First-principles data

GW (G0W0 from HSE06) gives AgCdPS<sub>4</sub> (I-4) a calculated band gap of 3.5 eV.

In the lab, unstrained UO3 (Pm-3m) shows a band gap of 2.17 eV (experimental value quoted from Idriss). HSE06 predicts that η-UO<sub>3</sub> (+3.6% [100]/[010] shear strain) has a calculated band gap of 3.8 eV.